- PbCl<sub>2</sub> (#225): DFT (PBE) Hill shear modulus 11.12 GPa, polycrystalline Young's modulus (Hill) 30.36 GPa, elastic constant C<sub>11</sub> 66.52 GPa, elastic constant C<sub>12</sub> 22.92 GPa, elastic constant C<sub>44</sub> 6.84 GPa; vs lab value: PbCl2 (orthorhombic, Pnma): shear modulus = 10.24 GPa (298 K, Hill average of single-crystal constants, Brillouin scattering elastic constants)
- In<sub>2</sub>GaNAs<sub>2</sub> (#156): DFT (PBE) formation energy from the elements -0.04 eV atom⁻¹
- LiIn3O2 (R-3m): DFT-LDA formation energy from the elements -0.90 eV atom⁻¹
- TaZrCN (#160): DFT (PBEsol) density ρ 10.81 g/cm3, average nearest-neighbour interatomic distance 2.223 Å, a 3.182 Å, unit-cell parameter c 15.68 Å, average Zr-site bond length (6 nearest neighbors) 2.294 Å
- TiO<sub>2</sub> (#152), -0.8% axial strain in the [1-100] direction: GFN1-xTB (tight binding) strain energy E<sub>s</sub> 0.156 meV/atom, longitudinal stress in uniaxial tension (+) or compression (−) -0.368 GPa
- SmMoFe11 (Imm2): DFT (PBE) a 4.693 Å, lattice parameter b 8.484 Å, unit-cell parameter c 8.559 Å
- Ir<sub>3</sub>Ni<sub>5</sub>Ge<sub>2</sub>Si<sub>6</sub> (#6): PET-OMat-S (machine-learned potential) Hill shear modulus 68.48 GPa, polycrystalline Young's modulus (Hill) 180.8 GPa
- CuIr<sub>3</sub>Ni<sub>2</sub> (#156): RPBE net magnetization 0.30 μB/atom
- C16 Zr2Ni (I4/mcm): DFT (PBE) average volume per atom 18.4 Å³/atom; vs lab value: volume = 18.47 Å³/atom (diffraction)
- InGa<sub>5</sub>P<sub>2</sub>As<sub>4</sub> (#6): DFT (PBEsol) theoretical lowest direct band-gap energy E<sub>dir</sub> 0.526 eV
- Mg<sub>3</sub>Si<sub>2</sub>GeSb<sub>6</sub> (#157): HSE06 hybrid DFT theoretical band gap E<sub>g</sub> 0.00 eV
- Zr<sub>3</sub>Nb<sub>3</sub>SnSb (#146): PET-OMat-S (machine-learned potential) formation energy from the elements -0.27 eV atom⁻¹
- VPtS<sub>2</sub>Se<sub>2</sub> (#12): rVV10 a 12.49 Å, lattice parameter b 3.550 Å, unit-cell parameter c 6.241 Å, density ρ 6.346 g/cm3, average nearest-neighbour interatomic distance 2.458 Å, angle between the a and c axes of the conventional cell 117.7 degrees
- Ga4SeTe5 (R-3m): rev-vdW-DF2 density ρ 6.392 g/cm3, average nearest-neighbour interatomic distance 2.784 Å, a 4.053 Å, unit-cell parameter c 54.56 Å, average Ga-site bond length (6 nearest neighbors) 2.837 Å
- Na<sub>3</sub>TaNb<sub>2</sub>O<sub>9</sub> (#8): SevenNet-0 (machine-learned potential) (remark: doubtful) average volume per atom 13.0 Å³/atom
- ScInAl<sub>2</sub>N<sub>4</sub> (#82), -1.2% axial strain in the [001] direction: r2SCAN meta-GGA strain energy E<sub>s</sub> 0.543 meV/atom, longitudinal stress in uniaxial tension (+) or compression (−) -1.128 GPa